When marcasite-type ruthenium diarsenide is calculated with r²SCAN, the volume is 16.9 Å³/atom. Experimentally, it has a volume of 16.61 Å³/atom (diffraction).